Computed values

Se2Ti (No. 60) (on the lattice of PbSe2) was studied in HSE06, where its calculated bandgap equals 1.16 eV. Measurements on unstrained Se2Ti (1T, normal state (1x1x1), P-3m1) find a band gap of 0.08 eV (300 K, ARPES).